Simulation summary

- Zr3NiO in #63, biaxial ε∥ = -0.75%, (010) plane: DFT-LDA mean density of states in a window of roughly ±0.2 eV centred on EF 0.695 states/eV per atom
- In2GeBi2 in C2/m, on the lattice of In2SnBi2: DFT (r2SCAN) (remark: doubtful) mean density of states in a window of roughly ±0.2 eV centred on EF 0.380 states/eV per atom
- fcc silver, biaxial ε∥ = -1.5%, (111) plane: hybrid DFT (HSE06) calculated energy band gap 0.0 eV [experiment: unstrained Ag (Fm-3m): band gap = 0 eV (a metal, no gap)]
- CdNbAu2 in #123: SevenNet-0 (machine-learned potential) E_f -0.2 eV atom⁻¹